Cu₃Co (Cmmm), +1.5% (001) biaxial strain
functional: MEAM (force field)
volume: 12.0 Å³ per atom

rock-salt NbC (Fm-3m)
functional: DFT-LDA
remark: doubtful: the pseudopotential, basis or grid may have caused an error
volume: 11.0 Å³ per atom
lab value: volume 11.16 Å³/atom (diffraction)

Zr₂BiRbO₆ (P4/mmm)
functional: DFT (PBE)
volume: 14.5 Å³ per atom

AlCo₂CuO₄ (C2/m), +1.5% (001) biaxial strain
functional: DFT (PBEsol)
volume: 10.0 Å³ per atom

ordered Hf₀.₅Ti₀.₅S₂ (P2₁/m)
functional: DFT (PBE)
volume: 19.0 Å³ per atom

Ruddlesden–Popper Ti₃Ag₂La₂O₁₀
functional: DFT-LDA
volume: 11.8 Å³ per atom
lab value: volume 12.43 Å³/atom (diffraction)

MgZnO2 (P3m1), P3m1 order with 17% unlike pairs
functional: optB88-vdW
volume: 12.2 Å³ per atom

CuIr (P6̄m2), +2.25% (0001) biaxial strain
functional: DFT (PBEsol)
volume: 13.4 Å³ per atom

ordered Si₀.₅Ge₂.₅P₄ (Cc)
functional: DFT (PBEsol)
volume: 20.8 Å³ per atom

ordered AuCl₀.₅I₀.₅ (P4mm)
functional: MACE-MPA-0+D3(BJ) (machine-learned potential)
volume: 25.2 Å³ per atom

Pb₃Si₃N₈ (P6̄)
functional: DFT (PBEsol)
volume: 13.7 Å³ per atom

Ge₄S₂SeTe (Pm), uniaxial strain ε = +2% along [100]
functional: rev-vdW-DF2
volume: 23.9 Å³ per atom